First-principles data

We ran r2SCAN on AgMg2Sc (P4mm) (with the lattice vectors of Mg2ScCu) and found that its resistivity at 300 K is 9 μΩ cm. When FeRuSc2 (P4/mmm) is calculated with r2SCAN, the net magnetic moment is 0.5 μB per atom. We ran r2SCAN on BiNa2O6Ta (R3) (biaxially strained by +0.8% in the (0001) plane) and found that its strain normal to the (0001) plane is -0.754 %. We ran MACE-MPA-0 (machine-learned potential) on AgBi3Se6 (P-1) and found that its formation energy is -0.2 eV per atom. We ran PBEsol on Al2B2GaN5 (R3m) and found that its bulk modulus is 237 GPa. When 4H-silicon carbide (biaxially strained by -2.4% in the (0001) plane) is calculated with SCAN+rVV10, the volume is 10 Å³ per atom. Experimentally, unstrained SiC (R3m) has a volume of 10.34 Å³/atom (diffraction). We ran mBJ on ordered CdS0.2Se0.8 (R3m) and found that its hole mass (harmonic mean over directions) is 0.456 m_e. We ran PET-OMat-S (machine-learned potential) on CoO2Pt delafossite ((10-10)-plane biaxial strain: +3%, cell clamped out of plane) (remark: without LO-TO splitting) and found that its highest zone-center phonon frequency is 624 cm⁻¹. Measurements on unstrained CoO2Pt (delafossite, R-3m) find a highest zone-centre phonon of 728 cm⁻¹ (A1g, highest of Raman-active modes only, Raman scattering).